Calculated properties

Hg2In (I4/mmm), (100)-oriented surface, film 5.5 angstroms in thickness by GGA-PBEsol → mean density of states in a window of roughly ±0.2 eV centred on EF 0.571 states/eV per atom
Ta4InTe4Se4 (F-43m), (001) surface, 5.6 Å film by GGA-PBE → average nearest-neighbour interatomic distance 2.640 Å, film thickness (nucleus to nucleus) 3.307 Å, smallest interatomic separation 2.514 Å
TiN (I4/mmm), biaxially strained by -1% in the (001) plane by GGA-PBEsol → mean density of states in a window of roughly ±0.4 eV centred on EF 0.384 states/eV per atom
PtAsBr (P3m1), sheet, 3 layers by GGA-PBE (remark: doubtful: the smearing may have much effect on the result) → electron affinity (EA) 5.2 eV
YC2 (Immm), Ca substituting for Y, under +1% of biaxial strain in the (100) plane, 1 in 8 by GGA-PBE → unit-cell parameter a 3.682 Å, lattice parameter b 3.714 Å, c-axis length 6.253 Å, mean dopant-site bond length (CN = 10) 2.687 Å, relative change in volume per atom 0.720 %
HfSTe (P3m1), substitutional iodine impurity at the sulfur site, site fraction 1/9 by r²SCAN+D3(BJ) (remark: doubtful) → mean density of states in a window of roughly ±0.4 eV centred on EF 0.195 states/eV per atom
GeSb2Se2Te2 (R-3m) by SevenNet-l3i5 (machine-learned potential) (remark: without LO-TO splitting) → maximum zone-center phonon frequency (no LO-TO splitting) 187 1/cm
Hf2PbSi3N8 (Pm) by GGA-PBEsol (remark: doubtful: it includes the strain energy of another functional's geometry) → Pb3Si3N8–Hf3Si3N8 mixing energy (P-6 endmembers as reference) 1.653 meV/atom
wurtzite-stannite Cu2MnSiS4 by rSCAN → maximum site-projected spin moment 4.234 μ_B; vs expt.: ordered moment 4.1 μB (for Mn, give or take 0.1, at 2 K, by neutron diffraction, on a powder)
ZrWTi2C4 (R-3m) by GGA-PBEsol → cell volume per atom 11 Å^3/atom
orthorhombic PtGe, (010)-oriented surface, film 7.4 angstroms in thickness by PET-OMAD-S (machine-learned potential) → E_surf 1.4 J m⁻²
VWSi (P-62m) by r²SCAN → cell volume per atom 14 Å^3/atom
alpha-GeSe (Pnma) by LDA → ΔEf -0.2 eV/atom; vs expt.: formation enthalpy -50.3 kJ/mol (298.15 K)
monoclinic Ga2O3, (100)-oriented surface, film 17.9 angstroms in thickness by revPBE+D3(BJ) → electron affinity (EA) 4.5 eV; vs expt.: electron affinity 4 eV (single crystal, (100) face, photoemission spectroscopy)
Ba2BiTaO6 (R-3), substitutional silicon impurity at the bismuth site, site fraction 1/4 by HSE06@PBE → computed ε(lowest unoccupied) − ε(highest occupied) 1.952 eV
GaAl2P2N (Imm2), (100) surface, 9.0 Å film by PET-OMAD-S (machine-learned potential) → E_surf 1.0 J m⁻²